With vdW-DF2, we obtain for Cs2 Ge3 S8 Zn1 [P2₁/c, no. 14] (remark: it relaxed far from the starting structure) a formation energy of -0.79 eV per atom. Calculations on D022 VPt3 [I4/mmm] with r2SCAN yield a formation energy of -0.52 eV per atom. In experiments on it, the formation enthalpy is -110 kJ/mol, or -0.284 eV/atom (direct synthesis calorimetry at 1473 K).